* Al1 Ni6 Zr1 (P4/mmm, No. 123): MACE-MPA-0 (machine-learned potential) shear modulus (Hill average) 87.99 GPa, Young's modulus (Hill average) 226.1 GPa, elastic constant C11 275.2 GPa, elastic constant C12 129.1 GPa, elastic constant C13 135.2 GPa, elastic constant C33 229.3 GPa
* Ba1 Hg1 In1 Pd1 (R3m, No. 160): hybrid DFT (HSE06) (remark: without LO-TO splitting) top optical phonon 134 cm⁻¹
* ZrSnSe2Te2 (C2/m): DFT-PBEsol (remark: without LO-TO splitting) top optical phonon 222 cm⁻¹
* Ca1 Ge2 Hg2 Sr3 (P-4m2, No. 115): DFT (LDA) energy of formation -0.72 eV per atom
* Ni5 Sc1 (F-43m, No. 216), (111)-plane biaxial strain: +1.6%, cell clamped out of plane: hybrid DFT (HSE06) density of states within about 0.2 eV of the Fermi level 0.752 states/eV per atom, energy relative to the unstrained cell 7.305 meV/atom, mean in-plane stress, positive in tension 5.795 GPa
* Ba1 Ge1 N1 (R-3m, No. 166): hybrid DFT (HSE06) calculated band gap 0.00 eV
* Ba1 Ga2 Mg1 Zn2 (P-3m1, No. 164): DFT (r2SCAN) lattice constant a 4.402 Å, lattice constant c 7.908 Å, density 5.405 g/cm³, mean distance to the nearest neighbour 2.763 Å
* Ag1 Ga1 Zr1 (F-43m, No. 216): vdW-DF-cx volume 20.1 Å³ per atom
* C15 NbCr2, +1.5% (001) biaxial strain: HISS volume 12.9 Å³ per atom [experiment: unstrained NbCr2 (Fd-3m): volume = 14.13 Å³/atom (diffraction)]
* Si5 Sn3 (P-43m, No. 215): MS1 volume 25.4 Å³ per atom
* Mg2ZrZn6 (P6/mmm): DFT (r2SCAN) volume 16.6 Å³ per atom
* cadmium oxide (Cmc2_1, No. 36): DFT (LDA) volume 15.6 Å³ per atom [experiment: CdO (Fm-3m): volume = 12.94 Å³/atom (diffraction)]